Q: What does PBEsol give for BaSrZrSnO6 (F-43m) (+1.5% uniaxial strain along [001])?
A: The energy relative to the unstrained cell is 2.582 meV/atom and the uniaxial stress, positive in tension is 3.765 GPa.

Task: estimate the PBE result for ordered Ga<sub>0.5</sub>Al<sub>0.5</sub>N (No. 156) (P3m1-ordered, unlike-pair fraction 33%).
Answer: density 4.624 g/cm³, mean distance to the nearest neighbour 1.924 Å, lattice constant a 3.172 Å and lattice constant c 15.42 Å

Q: What does r2SCAN give for AuLiSe (P4/mmm) (remark: doubtful: it includes the strain energy of another functional's geometry)?
A: The formation energy is -0.47 eV/atom.

Q: What does r2SCAN give for zincochromite (ZnCr<sub>2</sub>O<sub>4</sub>) (remark: not the ground state)?
A: The volume is 10.3 Å³/atom.
In experiments on it, the volume is 10.32 Å³/atom (298 K, diffraction).

Task: estimate the rev-vdW-DF2 result for Mg<sub>2</sub>Sb<sub>2</sub>O<sub>5</sub> (No. 164).
Answer: hole mass (harmonic mean over directions) 1.515 m_e

Task: estimate the PBEsol result for y-Y<sub>2</sub>Si<sub>2</sub>O<sub>7</sub> (under uniaxial strain of +1% in the [100] direction).
Answer: volume 12.8 Å³/atom
In experiments on unstrained Y2Si2O7 (P21/m), the volume is 12.79 Å³/atom (diffraction).

Task: estimate the PBE result for W2TeO9 (Imma) (Imma order with 67% unlike pairs).
Answer: formation energy -1.67 eV/atom

Task: estimate the MACE-MPA-0 (machine-learned potential) result for Cr2AlTaSe6 (R3) (remark: without LO-TO splitting).
Answer: highest zone-center phonon 260 cm-1

Q: What does WC give for PdNiSi<sub>2</sub> (No. 11)?
A: The density of states within about 0.2 eV of the Fermi level is 0.323 states/eV per atom.

Task: estimate the PBEsol result for InY<sub>2</sub>AlN<sub>4</sub> (No. 115).
Answer: bulk modulus 126 GPa

Task: estimate the r2SCAN result for ordered HfSi<sub>0.75</sub>Ge<sub>0.25</sub> (No. 10).
Answer: volume 17.9 Å³/atom

Q: What does r²SCAN+rVV10 give for TaNbAsP (No. 44) (remark: doubtful: the average over energy may be far from the value at the Fermi level itself, and can even change the other way)?
A: The density of states within about 0.2 eV of the Fermi level is 0.152 states/eV per atom.